First-principles data

1. ordered Mg0.125Zn0.875O (C2/m, monoclinic), +0.5% biaxial strain in the (001) plane: GGA-PBEsol calculated lowest direct bandgap 1.141 eV
2. rhombohedral lanthanum aluminum oxide: WC calculated lowest direct bandgap 4.007 eV [experiment: band gap 5.6 eV (single crystal, optical measurement)]